Simulation summary

Compound  Space group  Functional  Atomic volume [Å³ per atom]  measured
SbAs7Cl20  P1  rev-vdW-DF2  30.6  -
TaO(PO4)  Cc  r2SCAN  12.7  TaO(PO4) (P21/c): volume 14.08 Å³/atom (diffraction)
In2GeTe  I-42d, #122  r2SCAN+rVV10  32.2  -
Al4Si3O12  Pmma, #51  HSE06  9.4  -
indium sulfide In6S7  P2_1/m, #11  r2SCAN  23.4  volume 22.86 Å³/atom (diffraction)
lithium silver indium telluride LiAgIn2Te4  I-4, #82  r2SCAN  33.7  -
ordered ZnGa0.5Al0.5  R-3m, #166  r2SCAN+rVV10  15.4  -
Cs(OF2)(PF6)  P-1  r2SCAN+rVV10  15.2  -